Simulation summary

rhombohedral Pb₃Cd₂S₄Se in #160 by PBEsol -> lattice constant a 4.057 Å, lattice constant c 49.84 Å, density 7.387 g/cm³, mean distance to the nearest neighbour 2.840 Å
rhombohedral Cu₄GeTe₅ in #166 by r2SCAN -> bulk modulus 73 GPa
NaSbO3 in Cmcm, -2% uniaxial strain along [010] by r2SCAN -> longest distance from Sb to its first shell of neighbours 1.985 Å, mean transverse strain 0.403 %
monoclinic ordered CuIn₀.₅Al₀.₅O₂ in #10 by LDA -> mean electron effective mass 0.57 m_e
TaIr2Al5 in I4/mmm by r2SCAN -> density 9.808 g/cm³, mean distance to the nearest neighbour 2.599 Å, lattice constant a 4.031 Å, lattice constant c 14.59 Å, mean distance from the Ir site to its 12 nearest neighbours 2.666 Å
orthorhombic Sc₆FeAg₂ in #38, +0.8% isotropic strain within the (010) plane by MACE-MPA-0 (machine-learned potential) -> volume 21.0 Å³/atom
orthorhombic La₂YBiTe₂ in #44, uniaxial strain ε = +1.2% along [001] by HSE12 -> volume 33.1 Å³/atom
Mg4Nb2O9 in P63/m by HSE06 -> calculated smallest direct gap 5.692 eV
tetragonal RbCuMnTe₂ in #119, uniaxial strain ε = +2.4% along [001] by LDA -> largest spin moment on one atom 4.008 μB
fergusonite LaNbO₄ by HSE06 (remark: doubtful: the cell's symmetry or starting geometry may have kept it from a lower structure) -> calculated band gap 5.88 eV; vs measured: band gap = 4.35 eV (monoclinic fergusonite, powder, UV-vis diffuse reflectance)
trigonal InAl₅As₃P₃ in #156, under 1.5 GPa pressure by CHGNet 0.3.0 (machine-learned potential) -> volume 22.4 Å³/atom
Cr2BiTe6 in P-31m, spins ferromagnetic by r2SCAN -> calculated band gap 0.00 eV
triclinic C₆H₆In₂I₂Se₄ in #2, under 1 GPa pressure by rVV10 -> volume 18.2 Å³/atom
monoclinic ordered ZrSSe₀.₅Te₀.₅ in #11 by PET-OMat-S (machine-learned potential) (remark: doubtful: it relaxed to a cell whose proportions differ from the given one's by over 8%; without LO-TO splitting) -> highest zone-center phonon frequency 303 cm-1
tetragonal Sc₃MoCo₄ in #123 by SevenNet-0 (machine-learned potential) -> shear modulus (Hill average) 22.80 GPa, Young's modulus (Hill average) 64.87 GPa, elastic constant C11 158.7 GPa, elastic constant C12 139.2 GPa, elastic constant C13 122.2 GPa, elastic constant C33 174.7 GPa
trigonal ordered K₀.₅Na₀.₅CuTe₀.₅Se₀.₅ in #164, +5.4% [112̄0]/[11̄00] shear strain by HSE06 -> calculated smallest direct gap 0.628 eV